{"compound": "CuAu-ordered CuInS2", "space_group": "P-4m2", "method": "PBE0", "ΔH_f [eV per atom]": -0.7, "observed": "CuInS2 (I-42d): formation enthalpy -221.7 kJ/mol"}